PBEsol predicts that YUBi2 (P4/mmm, no. 123) has an elastic stiffness coefficient c12 of 91.78 GPa, an elastic stiffness coefficient c13 of 7.37 GPa, an elastic stiffness coefficient c33 of 179.9 GPa, an elastic stiffness coefficient c44 of 8.29 GPa, a largest atomic spin magnetic moment of 2.359 Bohr magnetons and an isotropic Poisson ratio (VRH) of 0.371. HSE03 predicts that a nanosheet of PbFCl has a computed direct band gap of 5.110 eV and a hole effective mass m_h* harmonically averaged over directions of 0.897 m_0. HISS gives ScPt3Ge (P4mm, no. 99) a density of electronic states g(E) within roughly 0.2 eV on either side of the Fermi level of 0.310 states/eV per atom. Experimentally, Ta2C (P-3m1) has a volume of 13.77 Å³/atom (293 K, diffraction). PET-MAD-S 1.6 (machine-learned potential) predicts that Ta2C (I4/mcm, no. 140) has a volume per atom of 12.9 Å^3/atom. LDA gives Co2PtPd (P4/mmm, no. 123) (+1% uniaxial strain along [001]) a volume per atom of 12.5 Å^3/atom. r2SCAN predicts that In5GaSb6 (P3m1, no. 156) (at 4 GPa) has a unit-cell edge length a of 4.458 Å, a c lattice constant of 22.12 Å, a crystal density of 5.995 g/cm3, an average distance from each atom to its closest neighbor of 2.726 Å, a shortest center-to-vertex distance in the Ga coordination polyhedron of 2.620 Å and a maximum first-shell Ga–neighbour separation r_max of 2.682 Å. MACE-MPA-0 (machine-learned potential) predicts that Ag2CdPbSSe3 (Amm2) (remark: without LO-TO splitting) has a highest phonon wavenumber at q = 0 (without LO–TO splitting) of 265 cm⁻¹. PBEsol gives ordered Ge0.75Si0.25 (Imm2, no. 44) a volume per atom of 22.1 Å^3/atom. PBEsol+SOC predicts that Si2CGe (Pmc2_1, no. 26) (-1.5% biaxial strain in the (100) plane, other dimensions held) has a density of electronic states g(E) within roughly 0.2 eV on either side of the Fermi level of 0.065 states/eV per atom. PBEsol+D3 predicts that LuSF (R-3m) (+3.38% shear strain between [0001] and [11-20]) has a computed direct band gap of 3.031 eV. PBEsol predicts that FePdSb (P4/nmm, no. 129) (spins 90° spiral) has a magnetization M of 0.00 Bohr magnetons per atom. PBEsol predicts that Zr2Ni3Cu3 (R32) has a formation energy from the elements of -0.32 eV per atom.